Computed values

Task: estimate the PET-MAD-S 1.6 (machine-learned potential) result for SnTi3Se8 (P-4, no. 81).
Answer: shear modulus (VRH average) 9.10 GPa, Hill Young's modulus EH 22.22 GPa, elastic modulus C11 22.99 GPa, elastic modulus C12 1.98 GPa, elastic modulus C13 12.59 GPa and elastic modulus C33 26.70 GPa

Q: What does GGA-PBEsol give for tetragonal perovskite PbTiO3 (biaxially strained by +3.6% in the (100) plane, cell otherwise fixed)?
A: The min. optical phonon freq. at Γ (imag. as negative) is 79.71 cm^-1, the mean clamped-ion dielectric constant is 6.669 and the static refractive index n(0) averaged over directions is 2.582.
Measurements on unstrained PbTiO3 (P4mm) find an electronic permittivity of 7 (300 K). Measurements on unstrained PbTiO3 (tetragonal, P4mm) find a refractive index of 2.75 (at 589 nm).

Q: What does GGA-PBEsol give for Y2TlP3 (P-6m2, no. 187)?
A: The DOS near EF (about ±0.2 eV) is 0.278 states/eV per atom.

Task: estimate the PBE0 result for 2H-WSe2 ((0001) in-plane biaxial strain of -0.75%).
Answer: calculated direct band gap 2.966 eV
In experiments on unstrained WSe2 (P63/mmc), the smallest direct gap is 1.62 eV (spectroscopic ellipsometry).

Q: What does BLYP give for Hf4Zr3Mn (Pmm2) (+3.38% shear strain between [001] and [010])?
A: The DOS near EF (about ±0.2 eV) is 1.012 states/eV per atom, the spin polarization around the Fermi energy is 6.25 % and the largest single-site spin moment (m_max) is 3.276 μ_B.

Q: What does PET-OMat-S+D3(BJ) (machine-learned potential) give for GaAl2P3 (P3m1, no. 156) ((0001) in-plane biaxial strain of -1.6%)?
A: The E(ε) − E(0) is 6.405 meV/atom and the mean in-plane stress (negative in compression) is -3.219 GPa.

Task: estimate the LDA result for AgPd2Sn (F-43m, no. 216).
Answer: heat of formation -0.29 eV per atom

Q: What does PET-MAD-S 1.6 (machine-learned potential) give for InGaPSb (Pmm2, no. 25) (remark: without LO-TO splitting)?
A: The highest Γ-point phonon frequency is 303 cm^-1.